Computed values

At the r2SCAN+rVV10 level, PtSbTe (space group Pbca, No. 61) shows a formation energy of -0.41 eV per atom. At the r2SCAN level, Sc₃₂Sb₃₁ (space group Im3̄m, No. 229) (spin polarization neglected) shows a formation energy of -0.69 eV per atom. At the r2SCAN level, La₂WN₃ (space group Immm, No. 71) shows a formation energy of -1.30 eV per atom. According to r2SCAN, Ti₂PbC (space group P6₃/mmc, No. 194) (spin polarization neglected) has a formation energy of -0.68 eV per atom. At the r2SCAN+rVV10 level, Tl2Cu2SnTe4 (space group Ibam) shows a formation energy of -0.19 eV per atom. According to r2SCAN, Cu₄ZnP₁₀ (space group R3m, No. 160) has a formation energy of -0.15 eV per atom. At the HSE06 level, CdAs2 (space group I4122) shows a formation energy of -0.13 eV per atom. Measurements on it find a formation enthalpy of -23.4 kJ/mol, or -0.0808 eV per atom (by electromotive force measurements). According to r2SCAN+rVV10, ScTe (space group Fm3̄m, No. 225) has a formation energy of -1.29 eV per atom. At the r2SCAN+rVV10 level, ordered InSe₀.₅S₀.₅ (space group P3m1, No. 156) shows a formation energy of -0.52 eV per atom. According to r2SCAN, CsAg3Se2 (space group C2/m) has a formation energy of -0.54 eV per atom. At the r2SCAN level, Zn₁₈NbW₁₇N₃₆ (space group P6̄m2, No. 187) shows a formation energy of -0.43 eV per atom. According to r2SCAN+rVV10, PtSn15Te16 (space group Im-3m) has a formation energy of -0.24 eV per atom. At the r2SCAN+rVV10 level, GeBr₂F₂ (space group C2/c, No. 15) shows a formation energy of -1.60 eV per atom. According to r2SCAN, MgGa2Se4 (space group I-4) has a formation energy of -0.94 eV per atom. According to r2SCAN, Y₁₂Ni₆Ge (space group Im3̄, No. 204) has a formation energy of -0.35 eV per atom. According to r2SCAN, Zr4O (space group Pm-3m) has a formation energy of -1.19 eV per atom. According to r2SCAN, La₃NiGa (space group C2/m, No. 12) has a formation energy of -0.38 eV per atom. At the r2SCAN+rVV10 level, Ag2MgSiS4 (space group I-42m) shows a formation energy of -0.75 eV per atom. At the r2SCAN level, Na₂OsO₅ (space group C2/c, No. 15) (spin polarization neglected) shows a formation energy of -1.32 eV per atom. According to r2SCAN, Y₃ZnN (space group Pm3̄m, No. 221) has a formation energy of -0.92 eV per atom. According to r2SCAN, Pt₄Cu₅ (space group I4/mmm, No. 139) has a formation energy of -0.14 eV per atom. According to r2SCAN, Ag₂BeSnS₄ (space group I4̄2m, No. 121) has a formation energy of -0.51 eV per atom. At the r2SCAN level, LaNdAl₆ (space group P6̄m2, No. 187) shows a formation energy of -0.48 eV per atom. At the r2SCAN+rVV10 level, antimonselite (Sb₂Se₃) shows a formation energy of -0.29 eV per atom. Experimentally, it has a formation enthalpy of -30.5 kcal/mol (298 K, high-temperature calorimetry).